Within r2SCAN meta-GGA, the LuCu6Ta7O22 (100) surface (space group C2, no. 5) is found to have a surface energy of 0.71 J/m².
Within phonons alone in r2SCAN, at 300 K, Sr6CaY2O9 (space group P-31m, no. 162) (spin-orbit: if heavy) is found to have a phonon-limited resistivity at 300 K of 31.03 μΩ cm and a mean free path of electrons at 300 K in r2SCAN, with any correction for spin-orbit coupling of 8.6 nm.
Within r2SCAN+rVV10, BaCu3Te3 (space group P63/m, no. 176) is found to have a formation energy of -0.58 eV per atom.
Within r2SCAN+rVV10, Cs3InSb2 (space group Pnma, no. 62) is found to have a density of 4.76 g/cm³, an energy above competing phases of -6 meV/atom and a cohesive energy of 2.37 eV/atom.
Within Slack's formula on r2SCAN's elastic constants, GaGe2Si4As (space group R3m) is found to have a lattice thermal conductivity at 300 K by Slack's formula of 22.1 W/(m K).
La3Cu3Bi4 (space group I-43d, no. 220) was studied in r2SCAN+rVV10, where its bulk modulus equals 71 GPa.
Within r2SCAN+rVV10, ThB2C (space group Cmmm, no. 65) is found to have a net magnetic moment of 0.00 μB per atom.
Within r2SCAN meta-GGA, Sc8O7N (space group Fm-3m, no. 225) is found to have a logarithmic mean energy of the phonons that couple in r2SCAN of 32.0 meV, a London penetration depth without defects of 51 nm, a coherence length without defects in r2SCAN of 129 nm, a spread of the superconducting gap over the Fermi surface in r2SCAN of 54 % and a product of λ and the phonons' mean square energy in r2SCAN of 717 meV².
Y2Sc2Te3Se2S2 (space group P-1, no. 2) (temperature: 300) was studied in Boltzmann equation in r2SCAN, where its mean lattice thermal conductivity at 300 K by the Boltzmann equation in r2SCAN equals 1.99 W/(m K), its lattice thermal conductivity in its worst direction at 300 K by the Boltzmann equation in r2SCAN equals 1.10 W/(m K), its ratio of the best direction's lattice thermal conductivity to the worst's at 300 K by the Boltzmann equation in r2SCAN equals 2.35 and its share of the lattice thermal conductivity that is tunnelling between modes at 300 K by the Boltzmann equation in r2SCAN equals 7.57 %.
Within r2SCAN meta-GGA, Li6Pr3Bi3Te4O24 (space group I4132, no. 214) (remark: 4f moments left out) is found to have a net magnetic moment of 0.00 μB per atom.
Within a thermal average over PBEsol's bands (fitted to HSE06's, with spin-orbit coupling), chalcopyrite zinc silicon nitride (carriers: holes) is found to have a holes' conductivity mass on HSE06's bands of 1.303 mₑ.
Ba2Te7O16 (space group P1, no. 1) was studied in r2SCAN meta-GGA, where its shear modulus equals 12 GPa and its Young's modulus equals 31 GPa.
Within r2SCAN meta-GGA, baddeleyite (zirconia) is found to have a lattice thermal conductivity in its best direction at 300 K by the Boltzmann equation in r2SCAN of 11.65 W/(m K).
AlW(BO3)2 (space group R-3, no. 148) was studied in r2SCAN+U, where its bulk modulus equals 213 GPa.
Within Eliashberg theory (on r2SCAN's linear response, with PBEsol's spin-orbit correction), Nb7Bi (space group Im-3m, no. 229) (spin-orbit: if heavy) is found to have a superconducting temperature by isotropic Eliashberg theory of 1.2 K, a superconducting temperature by anisotropic Eliashberg theory in r2SCAN, with any correction for spin-orbit coupling of 1.3 K, an electron-phonon coupling λ of 0.50, a logarithmic mean energy of the phonons that couple in r2SCAN, with any correction for spin-orbit coupling of 16.7 meV, a Sommerfeld coefficient γ in r2SCAN, with any correction for spin-orbit coupling of 19.48 mJ/(mol K²) and a London penetration depth without defects in r2SCAN, with any correction for spin-orbit coupling of 51 nm.
the W3Al (210) surface (space group Fm-3m, no. 225) was studied in r2SCAN meta-GGA, where its surface energy equals 2.85 J/m².
Within r2SCAN meta-GGA, the (01-15) surface of LuTi2B4C (space group R-3m) is found to have a work function of 3.81 eV.
Within DD-RSH-CAM with spin-orbit coupling, defect chalcopyrite mercury indium selenide is found to have a calculated excess of the least direct gap over the band gap by DD-RSH-CAM of 0.00 eV.
CdMnO2 (space group I-42d) was studied in r2SCAN+U, where its calculated band gap equals 0.20 eV.
Within r2SCAN+rVV10, RhB (rhodium monoboride) (space group F-43m, no. 216) is found to have a volume of 12.4 Å³ per atom.
Within r2SCAN+rVV10, K2InGaSn4 (space group Cc, no. 9) (temperature: 300) is found to have a lattice thermal conductivity along c at 300 K by the Boltzmann equation in r2SCAN of 1.20 W/(m K).
Mg2Al3Si5 (space group Pm, no. 6) was studied in r2SCAN meta-GGA, where its shear modulus equals 31 GPa and its Young's modulus equals 80 GPa.
Within MPB, on r2SCAN with the gap of HSE06, double perovskite strontium aluminum tantalate (space group Fm-3m, no. 225) is found to have a shortest wavelength at which a waveguide's dispersion is anomalous of 589 nm.
Within Boltzmann equation in PET-MAD, on a structure that the potential relaxed and DFT didn't, Cu9Cd3SnSb3S13 (space group R3, no. 146) (temperature: 300) is found to have a mean lattice thermal conductivity at 300 K by the Boltzmann equation in a learned potential of 0.50 W/(m K), a lattice thermal conductivity in its best direction at 300 K by the Boltzmann equation in a learned potential of 0.53 W/(m K), a lattice thermal conductivity in its worst direction at 300 K by the Boltzmann equation in a learned potential of 0.48 W/(m K), a ratio of the best direction's lattice thermal conductivity to the worst's at 300 K by the Boltzmann equation in a learned potential of 1.11, a mean lattice thermal conductivity with one isotope of each element at 300 K by the Boltzmann equation in a learned potential of 0.50 W/(m K) and a mean width of the phonons, as a share of their frequency, at 300 K by the Boltzmann equation in a learned potential of 6.54 %.
RhPt2 (space group P-3m1) was studied in r2SCAN+D3, where its density equals 18.57 g/cm³, its energy above competing phases equals 17 meV/atom and its states at Fermi level equals 1.25 per eV per atom.
Within Boltzmann equation in r2SCAN+rVV10, Lu2SeS2 (space group Immm) (temperature: 300) is found to have a mean lattice thermal conductivity at 300 K by the Boltzmann equation in r2SCAN of 7.09 W/(m K), a lattice thermal conductivity in its worst direction at 300 K by the Boltzmann equation in r2SCAN of 4.83 W/(m K), a ratio of the best direction's lattice thermal conductivity to the worst's at 300 K by the Boltzmann equation in r2SCAN of 1.78, a mean width of the phonons, as a share of their frequency, in r2SCAN with dispersion forces at 300 K of 1.6 % and a share of the lattice thermal conductivity that is tunnelling between modes at 300 K by the Boltzmann equation in r2SCAN of 1.21 %.
The (11-23) surface of RbCuSe (space group P63/mmc) was studied in r2SCAN+rVV10, where its surface energy equals 0.44 J/m².
In the lab, HfTe5 (Cmcm) shows a volume of 32.95 Å³/atom (diffraction). Within r2SCAN meta-GGA, HfTe5 (hafnium pentatelluride) (space group Cmcm, no. 63) is found to have a volume of 35.4 Å³ per atom.
WP (tungsten phosphide) (space group I41md, no. 109) was studied in r2SCAN meta-GGA, where its bulk modulus equals 258 GPa.
Ti3InC2 (space group P63/mmc, no. 194) was studied in r2SCAN meta-GGA, where its net magnetic moment equals 0.00 μB per atom.
Be6SiO8 (space group Pnma, no. 62) was studied in HSE06 hybrid DFT, where its calculated least direct gap equals 8.65 eV.
Within r2SCAN+rVV10, ThBiSb (space group I4/mmm, no. 139) is found to have a bulk modulus of 74 GPa.